With HSE06, we obtain for CsHS in P21/m, #11 a calculated minimum direct energy gap of 4.207 eV.
Calculations on NaCsSeF6 in P312, #149 with r2SCAN0 yield a calculated minimum direct energy gap of 6.852 eV.
Calculations on GaTlSSe in C2/m, #12 (ε_[100] = +1.5%, uniaxial) with HSE06 yield a calculated minimum direct energy gap of 1.424 eV.
With PBE0, we obtain for ordered In0.8Ga0.2As0.8Sb0.2 in I-4m2, #119 (+0.75% isotropic strain within the (001) plane) a calculated minimum direct energy gap of 0.601 eV.
With DSH, we obtain for ordered Hf0.5Zr0.5O2 in Pmn21, #31 a calculated minimum direct energy gap of 5.364 eV.
With HISS, we obtain for OsSi4P4 in P1, #1 (ε_[010] = +3%, uniaxial) a calculated minimum direct energy gap of 2.897 eV.
Calculations on Sb2O3 in P21/c, #14 (-2.4% isotropic strain within the (010) plane) with DD-RSH-CAM yield a calculated minimum direct energy gap of 4.069 eV. As measured, Sb2O3 (Pccn) has an optical gap of 3.32 eV (taking the transition as direct, at an unstated temperature, by diffuse reflectance, on a powder).
Calculations on AlZnCsF6 in P312, #149 with LDA yield a calculated minimum direct energy gap of 5.391 eV.
Calculations on LuSeF in P4/nmm, #129 (fixed LaSeF cell) with HSE06 yield a calculated minimum direct energy gap of 2.563 eV.
Calculations on rutile GeO2 (+1.5% shear, axes [001] and [110]) with HSE12s yield a calculated minimum direct energy gap of 4.659 eV, a ΔE vs. the undeformed cell of 1.088 meV atom⁻¹ and a τ of 2.559 GPa. When unstrained GeO2 (rutile, P42/mnm) is measured, the band gap is 4.68 eV.
With HSE06, we obtain for K2ThCu2S4 in C2/m (+0.5% biaxial strain in the (100) plane) a calculated minimum direct energy gap of 2.003 eV. As measured, unstrained K2ThCu2S4 (C2/m) has a band gap of 2.17 eV (optical measurement).
Calculations on zincite (ZnO) (+1.5% shear, axes [1-100] and [11-20]) with DD-r2SCANH yield a calculated minimum direct energy gap of 3.252 eV. In the lab, unstrained ZnO (wurtzite, P63mc) shows a band gap of 3.37 eV (bulk).